Calculated properties

CsICl2 in #166 was studied in DFT (LDA), where its cell volume per atom equals 31.2 Å³ per atom. In experiments on it, the volume is 35.27 Å³/atom (diffraction).
WSiC2 in #156 was studied in PET-OMat-S (machine-learned potential), where its cell volume per atom equals 11.7 Å³ per atom.
GaAlN2 in R-3m was studied in DFT-PBE, where its cell volume per atom equals 9.1 Å³ per atom.
In4B4N4AsP3 in P3m1 was studied in PET-OMat-S (machine-learned potential), where its cell volume per atom equals 14.4 Å³ per atom.
Zr3N2 in #12 was studied in DFT-r2SCAN, where its cell volume per atom equals 14.6 Å³ per atom.
ordered Si0.375Ge0.625 in #215 was studied in DFT (LDA), where its cell volume per atom equals 20.9 Å³ per atom.
Within MACE-MPA-0 (machine-learned potential), NaBiZr2O6 in #12 is found to have a cell volume per atom of 17.8 Å³ per atom.
Within SevenNet-l3i5 (machine-learned potential), NbWO4 in #113 (remark: doubtful: it relaxed to a cell whose proportions differ from the given one's by over 8%) is found to have a cell volume per atom of 12.7 Å³ per atom.
Within DFT-PBE, wurtzite AlN in P63mc is found to have a cell volume per atom of 10.6 Å³ per atom. Experimentally, it has a volume of 10.43 Å³/atom (diffraction).
ordered Mg0.25Zn0.75O in #221 was studied in DFT-PBEsol, where its cell volume per atom equals 9.6 Å³ per atom.
Within PET-OMat-S+D3(BJ) (machine-learned potential), 1T-HfS2 in #164 is found to have a cell volume per atom of 21.5 Å³ per atom.
Within DFT-PBE, ilmenite TiFeO3 is found to have a cell volume per atom of 10.5 Å³ per atom. In experiments on it, the volume is 10.53 Å³/atom (diffraction).
Mg2Y4Ni2CuAg in #38 was studied in DFT (LDA), where its cell volume per atom equals 20.0 Å³ per atom.
Within DFT-PBE, InGaScAlO6 in #146 is found to have a cell volume per atom of 10.8 Å³ per atom.
Ag5Cl3I2 in Immm was studied in DFT-PBEsol, where its cell volume per atom equals 22.9 Å³ per atom.
Within rev-vdW-DF2, ordered TaTe0.5SeS0.5 in #156 is found to have a cell volume per atom of 22.8 Å³ per atom.
Within DFT-r2SCAN, HfSnO4 in I41/amd is found to have a cell volume per atom of 13.0 Å³ per atom.
PbSnSeTe in #160 was studied in DFT-PBE, where its cell volume per atom equals 31.4 Å³ per atom.
Within DFT (LDA), Li2Si2O5 in Ccc2 is found to have a cell volume per atom of 11.0 Å³ per atom. In the lab, it shows a volume of 11.23 Å³/atom (293 K, diffraction).
ordered Rb0.5K0.5Sn4P3O12 in #146 was studied in MACE-MPA-0 (machine-learned potential), where its cell volume per atom equals 18.7 Å³ per atom.
SnWO5 in #26 was studied in DFT-r2SCAN, where its cell volume per atom equals 15.8 Å³ per atom.
Within DFT-r2SCAN, Nb6PbSi in #200 is found to have a cell volume per atom of 18.1 Å³ per atom.
TaMoCN in #156 was studied in DFT-PBE, where its cell volume per atom equals 10.8 Å³ per atom.
orthorhombic NiSi in #62 was studied in DFT-r2SCAN, where its cell volume per atom equals 11.9 Å³ per atom. As measured, it has a volume of 12.10 Å³/atom (diffraction).
Ba2SrPt3Sb3 in R32 was studied in PET-OMat-S (machine-learned potential), where its cell volume per atom equals 29.5 Å³ per atom.
Within DFT-PBE, BaSrHfZrO6 in P2/m is found to have a cell volume per atom of 14.6 Å³ per atom.
Hf2PtCu in #123 was studied in DFT-PBE, where its cell volume per atom equals 17.8 Å³ per atom.
Within PET-OMat-S (machine-learned potential), Sb2SeTe2 in #6 is found to have a cell volume per atom of 33.6 Å³ per atom. Experimentally, Sb2SeTe2 (R-3m) has a volume of 30.32 Å³/atom (302 K, diffraction).
BaCaHfSnO6 in #82 was studied in r²SCAN+D3(BJ)-ATM, where its cell volume per atom equals 13.5 Å³ per atom.
Within Stillinger-Weber (force field), ordered Cd0.5Hg0.5Se0.5Te0.5 in #156 is found to have a cell volume per atom of 30.9 Å³ per atom.
Within DFT-PBE, Pd3Ni3Ge2Si in #6 is found to have a cell volume per atom of 13.8 Å³ per atom.
monoclinic AlNbO4 was studied in PET-MAD-S 1.6 (machine-learned potential), where its cell volume per atom equals 11.8 Å³ per atom.